Computed values

PET-OMAD-S+D3(BJ) (machine-learned potential) gives AgO4I (space group I-42m) ((001)-plane biaxial strain: +2.4%) a ΔE vs. the undeformed cell of 4.110 meV atom⁻¹ and a mean in-plane stress σ_∥ (positive = tensile) of 1.732 GPa.
DFT-PBE gives Sr2NiOsO6 (space group P4/mmm) an electronic density of states near the Fermi level (within about 0.2 eV) of 0.555 states/eV per atom, a spin polarization P close to the Fermi level of 28.99 % and a largest single-site spin moment (m_max) of 1.347 μ_B.
DFT (LDA) gives MnCo3PbSn3 (space group R3) a net magnetization of 0.3 μ_B/atom.
WC gives L10 FePt ((001)-plane biaxial strain: +1.6%) a V/N of 14 Å^3/atom. As measured, unstrained FePt (P4/mmm) has a volume of 13.70 Å³/atom (diffraction).
DFT-r2SCAN predicts that VSe (space group Cmcm) has a net magnetization of 0.0 μ_B/atom.
MACE-MPA-0 (machine-learned potential) gives SnCdZn2O4 (space group Pm) a ΔE_f of -1.3 eV/atom.
TPSS gives MoSnS2Te2 (space group P-6m2) (at 3 GPa) a calculated E_gap of 0.0 eV.
rev-vdW-DF2 gives VMo3Te2S6 (space group Pm) ([100] axis strained uniaxially by +0.8%) a calculated E_gap of 0.0 eV.
DFT-PBEsol predicts that ordered NaGa0.5Al0.5O2 (space group C2/m) has a G_VRH of 86.57 GPa, a polycrystalline Young's modulus (Hill) of 213.6 GPa, a Poisson's ratio (Hill) of 0.234, a v_L (polycrystal) of 7.590 km/s and a speed of sound (shear waves, polycrystal) of 4.475 km/s.
PBE0 predicts that 2H-Si ([1-100] axis strained uniaxially by -1%) has a calculated E_gap of 1.6 eV. In experiments on unstrained Si (4-layer polytype, P63/mmc), the band gap is 1.2 eV (optical transmission).
PBE+D3(BJ) predicts that ordered AlTe0.5Se0.25S0.25 (space group P3m1) has a density of 3.705 g cm⁻³, a mean distance to the closest neighbouring atom of 2.517 angstrom, an a-axis lattice constant of 3.859 angstrom, a cell parameter along the c axis of 16.48 angstrom and an average nearest-neighbor distance at the 4-coordinate Al site of 2.540 angstrom.
DFT-PBE predicts that ordered Hf0.25Zr0.75O2 (space group I-42m) has a V/N of 11 Å^3/atom.